Computed values

crystal & space group & case & method & volume [Å³/atom] & lab value \\
\hline
PbAl$_{2}$HfO$_{6}$ & I$\bar{4}$2m & - & rVV10 & 11 & - \\
Ag7AuIn4 & P-6m2 & at 8 GPa & PBEsol & 17 & - \\
AgSn2 & Fm-3m & - & LDA & 24 & - \\
cubic perovskite strontium titanate & - & - & MACE-MPA-0 (machine-learned potential) & 12 & volume 11.91 Å³/atom (diffraction) \\
KTaO$_{3}$ (potassium tantalate) & Cmcm & - & PBE & 21 & KTaO3 (Pm-3m): volume 12.69 Å³/atom (298 K, diffraction) \\
W$_{2}$Nb$_{2}$Si$_{3}$Ge & Pmm2 & - & vdW-DF & 16 & - \\
rock-salt lithium chloride & Fm$\bar{3}$m & - & PET-OMat-S (machine-learned potential) & 17 & volume 17.00 Å³/atom (diffraction) \\
Si$_{2}$N$_{2}$O (disilicon dinitride oxide) & Cmc2$_{1}$ & +0.5% uniaxial deformation along [001] & PBE & 12 & unstrained Si2N2O (Cmc21): volume 11.70 Å³/atom (diffraction) \\